Calculated properties

According to HSE06, BaCu2SiTe4 (space group I222, No. 23) has a calculated band gap of 0.76 eV.
According to PBEsol+DMFT, VWS3Se (space group P3m1, No. 156) (at 8 GPa) has a calculated band gap of 0.00 eV.
According to DD-RSH-CAM, Li10Zn4O9 (space group P42/nmc) (+1.5% biaxial strain in the (001) plane) has a calculated band gap of 6.06 eV.
According to HSE06, Cu2GaAlSe4 (space group C2, No. 5) has a calculated band gap of 1.81 eV. Experimentally, CuAl0.5Ga0.5Se2 (alloy) has a band gap of 2.21 eV (single crystal, 10 K, from A exciton series, wavelength-modulated reflectivity).
According to HSE06, PuIn3 (space group P4/mmm, No. 123) (+1.6% biaxial strain in the (001) plane) (remark: not the ground state) has a calculated band gap of 0.00 eV.
At the HSE06 level, AgAlGeO4 (space group I-4, No. 82) shows a calculated band gap of 2.34 eV.
According to evGW0@PBEsol, Ba2ZrGeO6 (space group P4/mmm, No. 123) has a calculated band gap of 5.05 eV.
According to M08-HX, Cu2ZnGeS4 (space group P1, No. 1) has a calculated band gap of 4.61 eV. In the lab, Cu2ZnGeS4 (orthorhombic, Pmn21) shows a band gap of 2.0 eV.
At the PBEsol level, FeGa4Al (space group I4/mcm) (+3% uniaxial strain along [110], other dimensions held) shows a calculated band gap of 0.00 eV.
According to WC, CdZn2Se3 (space group P3m1) has a calculated band gap of 0.67 eV.
According to DD-r2SCANH, C12H14Cl2P2O8 (space group P-1, No. 2) has a calculated band gap of 5.82 eV.
According to HSE06, ZrTi6Sn4 (space group R-3m, No. 166) (+2% biaxial strain in the (0001) plane) has a calculated band gap of 0.00 eV.
According to DD-r2SCANH, C8H6Cl2N2 (space group Pca2_1, No. 29) has a calculated band gap of 5.41 eV. As measured, it has an optical gap of 3.8 eV (single crystal, along b, 294 K, polarized transmittance).
At the r2SCAN level, Ba2LaBiO6 (space group C2/m, No. 12) shows a calculated band gap of 2.56 eV. In the lab, it shows an optical gap of 1.77 eV (monoclinic double perovskite, powder, diffuse reflectance).
According to BEEF-vdW, CsAgO (space group I4/mmm) has a calculated band gap of 1.48 eV.
According to HSE06, TiRuPtCu (space group Pmmm, No. 47) (at 6 GPa) has a calculated band gap of 0.00 eV.
According to r2SCAN+D3(BJ), Nb2ZrSeTe5 (space group P3m1) (+2.4% biaxial strain in the (0001) plane, other dimensions held) has a calculated band gap of 0.00 eV.
According to DD-RSH-CAM, In3Al2PSb4 (space group Cm, No. 8) has a calculated band gap of 0.78 eV.
At the PBEsol+SOC level, GaAl3As2P2 (space group Pm, No. 6) (-3% uniaxial strain along [010]) shows a calculated band gap of 1.01 eV.
According to LDA, In5N3PAs (space group R3m, No. 160) has a calculated band gap of 0.00 eV.
At the HSE06@PBE level, GeSi13 (space group Cm, No. 8) (-1.6% uniaxial strain along [010]) shows a calculated band gap of 0.96 eV.
At the HISS level, IrGe4 (space group P3121) (-3% biaxial strain in the (0001) plane) shows a calculated band gap of 0.00 eV.
According to GW (G0W0 from PBE), GaAl5As6 (space group Pmm2) (at 2 GPa) has a calculated band gap of 1.90 eV.
According to CAM-B3LYP, Na2H11PO8 (space group Pmn2_1, No. 31) has a calculated band gap of 10.34 eV.